Simulation summary

According to r2SCAN, orthorhombic K₂CuC₂O₆ (Fdd2) (under 6 GPa) has a unit cell dimension a of 10.84 Å, a b lattice parameter of 17.84 Å, a c of 5.531 Å, a ρ_calc of 3.250 g/cm^3, an average distance from each atom to its closest neighbor of 1.570 Å and a minimum distance from O to its nearest neighbors of 1.250 Å. Experimentally, K2CuC2O6 (Fdd2) at ambient pressure has a density of 2.79 g/cm³ (single crystal). Experimentally, K2CuC2O6 (Fdd2) has a = 11.425, b = 17.658, c = 6.154 Å (diffraction, on the paper's own axes).

At the r2SCAN level, rhombohedral Sc₄RhAu₂Ga (R3̄m) (under 4.5 GPa) shows a unit cell dimension a of 4.674 Å, a c of 22.80 Å, a ρ_calc of 8.621 g/cm^3, an average distance from each atom to its closest neighbor of 2.798 Å, a minimum distance from Au to its nearest neighbors of 2.794 Å and a longest Au bond length in the first coordination shell of 3.371 Å.

According to r²SCAN+D3(BJ), monoclinic Zr₂TaTe₆ (C2/m) has a unit cell dimension a of 15.13 Å, a b lattice parameter of 3.869 Å, a c of 9.534 Å, a ρ_calc of 7.096 g/cm^3, an average distance from each atom to its closest neighbor of 2.847 Å and a β (conventional cell) of 108.8 deg.

According to PBEsol, monoclinic Fe₂PtPd₄Ni₅ (Pm) has a unit cell dimension a of 5.264 Å, a b lattice parameter of 3.612 Å, a c of 8.292 Å, a ρ_calc of 11.36 g/cm^3, an average distance from each atom to its closest neighbor of 2.520 Å and a β (conventional cell) of 108.0 deg.

According to r2SCAN, trigonal Cs₂TcF₆ (P3̄m1) has a unit cell dimension a of 6.241 Å, a c of 4.953 Å, a ρ_calc of 4.749 g/cm^3, an average distance from each atom to its closest neighbor of 2.207 Å, a minimum distance from Tc to its nearest neighbors of 1.946 Å and a longest Tc bond length in the first coordination shell of 1.946 Å. In the lab, it shows a = 6.24, c = 4.98 Å (200 K, diffraction).

According to r2SCAN, rhombohedral titanium (Ti) (R3̄m) has a unit cell dimension a of 2.926 Å, a c of 21.07 Å, a ρ_calc of 4.577 g/cm^3 and an average distance from each atom to its closest neighbor of 2.875 Å. When Ti (hcp, P63/mmc) is measured, the density is 4.507 g/cm³ (293 K).

At the r2SCAN level, orthorhombic MgCu₂ZnO₄ (Pmm2) (Pmm2 atomic arrangement with 100% mixed pairs) shows a unit cell dimension a of 3.743 Å, a b lattice parameter of 4.051 Å, a c of 5.697 Å, a ρ_calc of 5.396 g/cm^3 and an average distance from each atom to its closest neighbor of 1.978 Å.

At the r2SCAN level, tetragonal ordered NiGe₀.₅Si₀.₅ (P4/nmm) shows a unit cell dimension a of 3.200 Å, a c of 9.495 Å, a ρ_calc of 7.450 g/cm^3 and an average distance from each atom to its closest neighbor of 2.317 Å.

According to PBEsol, tetragonal iron digermanide (FeGe₂) (P4/mmm) (NM calculation) has a unit cell dimension a of 2.811 Å, a c of 5.353 Å, a ρ_calc of 7.895 g/cm^3 and an average distance from each atom to its closest neighbor of 2.458 Å. When FeGe2 (tetragonal, I4/mcm) is measured, the density is 7.7 g/cm³.

According to r2SCAN, a sheet of BiOI has a unit cell dimension a of 4.006 Å, an average distance from each atom to its closest neighbor of 2.695 Å, a vertical height h between the lowest and highest atoms of 6.177 Å, a minimum distance from Bi to its nearest neighbors of 2.347 Å and a longest Bi bond length in the first coordination shell of 2.347 Å.

According to PBEsol, orthorhombic YWN₃ (Pmc2₁) has a unit cell dimension a of 3.593 Å, a b lattice parameter of 5.896 Å, a c of 5.980 Å, a ρ_calc of 8.252 g/cm^3 and an average distance from each atom to its closest neighbor of 1.948 Å.

According to r2SCAN, Zr2O (P42/mnm) has a unit cell dimension a of 5.404 Å, a c of 3.293 Å, a ρ_calc of 6.852 g/cm^3 and an average distance from each atom to its closest neighbor of 2.210 Å.

At the r2SCAN level, tetragonal Ca₂NiO₄ (I4/mmm) (ferromagnetic configuration) shows a unit cell dimension a of 3.691 Å, a c of 11.69 Å, a ρ_calc of 4.228 g/cm^3 and an average distance from each atom to its closest neighbor of 1.988 Å.

At the HSE06 level, monoclinic LiCuAl₂Se₂S₂ (C2) shows a unit cell dimension a of 7.822 Å, a b lattice parameter of 10.65 Å, a c of 5.523 Å, a ρ_calc of 3.484 g/cm^3, an average distance from each atom to its closest neighbor of 2.326 Å and a β (conventional cell) of 134.1 deg.

According to HSE06, BeAg2SiS4 (C2) (I-4 order) has a unit cell dimension a of 5.630 Å, a c of 9.668 Å, a ρ_calc of 4.130 g/cm^3 and an average distance from each atom to its closest neighbor of 2.232 Å.

At the r2SCAN level, orthorhombic In₂Al₂NAs₃ (Amm2) shows a unit cell dimension a of 4.012 Å, a b lattice parameter of 7.856 Å, a c of 11.05 Å, a ρ_calc of 4.982 g/cm^3, an average distance from each atom to its closest neighbor of 2.267 Å and a minimum distance from As to its nearest neighbors of 2.452 Å.

At the PBEsol level, orthorhombic Co₅Pb (Cmmm) (ferromagnetic configuration) shows a unit cell dimension a of 3.681 Å, a b lattice parameter of 10.93 Å, a c of 3.650 Å, a ρ_calc of 11.35 g/cm^3 and an average distance from each atom to its closest neighbor of 2.437 Å.

At the HSE06 level, tetragonal Pb₂LiCuS₂F₂ (P4̄m2) (-1.2% (001) biaxial strain) shows a unit cell dimension a of 3.925 Å, a c of 8.925 Å, a ρ_calc of 7.087 g/cm^3, an average distance from each atom to its closest neighbor of 2.463 Å, a minimum distance from F to its nearest neighbors of 2.514 Å and a longest F bond length in the first coordination shell of 2.776 Å.

At the r2SCAN level, monoclinic AgHg₂InS₄ (Cm) shows a unit cell dimension a of 15.22 Å, a b lattice parameter of 4.149 Å, a c of 7.211 Å, a ρ_calc of 6.148 g/cm^3, an average distance from each atom to its closest neighbor of 2.495 Å and a β (conventional cell) of 116.9 deg.

At the PBEsol level, CoNi12Ag3 (P4/mmm) shows a unit cell dimension a of 3.589 Å, a c of 14.32 Å, a ρ_calc of 9.780 g/cm^3 and an average distance from each atom to its closest neighbor of 2.496 Å.

According to r2SCAN, orthorhombic HfNb₂P (Cmcm) has a unit cell dimension a of 3.505 Å, a b lattice parameter of 9.891 Å, a c of 8.009 Å, a ρ_calc of 9.457 g/cm^3, an average distance from each atom to its closest neighbor of 2.590 Å and a minimum distance from Hf to its nearest neighbors of 2.734 Å.

According to HSE06, triclinic AlGaP₂Te₄Se₄ (P1) has a unit cell dimension a of 6.555 Å, a b lattice parameter of 6.578 Å, a c of 8.648 Å, a ρ_calc of 4.417 g/cm^3, an average distance from each atom to its closest neighbor of 2.336 Å and a minimum distance from Se to its nearest neighbors of 2.214 Å.

According to PBEsol, tetragonal TaCo₈ (I4/mmm) has a unit cell dimension a of 7.498 Å, a c of 3.516 Å, a ρ_calc of 10.96 g/cm^3 and an average distance from each atom to its closest neighbor of 2.398 Å.

According to r2SCAN, orthorhombic AuPd₃ (Cmmm) has a unit cell dimension a of 5.596 Å, a b lattice parameter of 7.960 Å, a c of 2.796 Å, a ρ_calc of 13.77 g/cm^3, an average distance from each atom to its closest neighbor of 2.796 Å and a minimum distance from Au to its nearest neighbors of 2.796 Å.

According to r2SCAN, monoclinic WMoPAs₃ (Cm) has a unit cell dimension a of 8.932 Å, a b lattice parameter of 3.302 Å, a c of 7.672 Å, a ρ_calc of 9.061 g/cm^3, an average distance from each atom to its closest neighbor of 2.480 Å and a β (conventional cell) of 119.9 deg.

At the PBEsol level, trigonal RbTlZn₂P₂ (P3̄m1) shows a unit cell dimension a of 4.033 Å, a c of 10.24 Å, a ρ_calc of 5.553 g/cm^3 and an average distance from each atom to its closest neighbor of 2.694 Å.

According to r2SCAN, tetragonal LaBi₂O₄I (P4/mmm) has a unit cell dimension a of 4.011 Å, a c of 9.775 Å, a ρ_calc of 7.895 g/cm^3 and an average distance from each atom to its closest neighbor of 2.471 Å. As measured, it has a = 4.001, c = 9.656 Å (diffraction).

According to r2SCAN, rhombohedral MgHg₂Be₂Te₅ (R3m) (under 2 GPa) has a unit cell dimension a of 4.300 Å, a c of 107.5 Å, a ρ_calc of 6.263 g/cm^3, an average distance from each atom to its closest neighbor of 2.575 Å, a minimum distance from Mg to its nearest neighbors of 2.700 Å and a longest Mg bond length in the first coordination shell of 2.753 Å.

At the r2SCAN level, Ta5CN4 (R-3m) shows a unit cell dimension a of 3.128 Å, a c of 38.10 Å, a ρ_calc of 15.01 g/cm^3, an average distance from each atom to its closest neighbor of 2.187 Å, a minimum distance from Ta to its nearest neighbors of 2.164 Å and a longest Ta bond length in the first coordination shell of 2.285 Å.

According to HSE06, monoclinic Hg₃Zn₃Se₄Te₂ (Cm) has a unit cell dimension a of 15.89 Å, a b lattice parameter of 4.303 Å, a c of 10.27 Å, a ρ_calc of 6.720 g/cm^3, an average distance from each atom to its closest neighbor of 2.561 Å and a β (conventional cell) of 105.7 deg.

According to HSE06, orthorhombic Mg₂PdO₄ (Cmmm) has a unit cell dimension a of 5.956 Å, a b lattice parameter of 8.470 Å, a c of 2.992 Å, a ρ_calc of 4.819 g/cm^3 and an average distance from each atom to its closest neighbor of 2.024 Å.

According to PBEsol, Sn5S2Se2Te (R3m) has a unit cell dimension a of 4.201 Å, a c of 51.21 Å, a ρ_calc of 6.004 g/cm^3, an average distance from each atom to its closest neighbor of 2.941 Å, a minimum distance from Sn to its nearest neighbors of 2.887 Å and a longest Sn bond length in the first coordination shell of 3.117 Å.